DFT results

DFT-PBEsol gives BaCaIrO₄ (space group I4mm) (fixed BaSrIrO₄ cell) a total magnetic moment per atom of 0.02 μ_B/atom.
DFT-PBE gives MnFePt₂ (space group I4̄m2) (uniaxially strained by -0.5% along [001]) a total magnetic moment per atom of 0.14 μ_B/atom.
WC gives MnRh2Sn (space group Fm-3m) (on the lattice of MnRh2Ge) a total magnetic moment per atom of 1.15 μ_B/atom. In experiments on unstrained MnRh2Sn (L2_1, Fm-3m), the saturation moment per atom is 0.775 μB.
DFT-PBEsol gives Nb₂TiVO₈ (space group Cm) (uniaxially strained by +1.5% along [010]) a total magnetic moment per atom of 0.18 μ_B/atom.
DFT (LDA) predicts that VPtS₂Se₂ (space group P3̄m1) has a total magnetic moment per atom of 0.21 μ_B/atom.
vdW-DF-cx gives Co₃Sn₂S₂ (space group R3̄m) (ferromagnetic order) (remark: doubtful: the smearing may have much effect on the result) a total magnetic moment per atom of 0.09 μ_B/atom. In experiments on Co3Sn2S2 (shandite, R-3m), the saturation moment per atom is 0.1329 μB (magnetometry).
DFT-r2SCAN predicts that FeMn2Pb2O8 (space group P21/m) has a total magnetic moment per atom of 0.00 μ_B/atom.
PBE+U gives Ni₃Zn₅O₈ (space group P3m1) a total magnetic moment per atom of 0.38 μ_B/atom.
DFT-PBEsol predicts that Ba2HfRuO6 (space group Fm-3m) (-0.75% uniaxial strain along [001]) has a total magnetic moment per atom of 0.20 μ_B/atom.
PBE+U gives Ag₂CrOF₄ (space group Cmc2₁) a total magnetic moment per atom of 0.25 μ_B/atom.
DFT-PBE predicts that Ni6InSn (space group P4/mmm) has a total magnetic moment per atom of 0.10 μ_B/atom.
DFT-PBE predicts that CoPdF4 (space group Cmmm) (+1% biaxial strain in the (001) plane) has a total magnetic moment per atom of 0.22 μ_B/atom.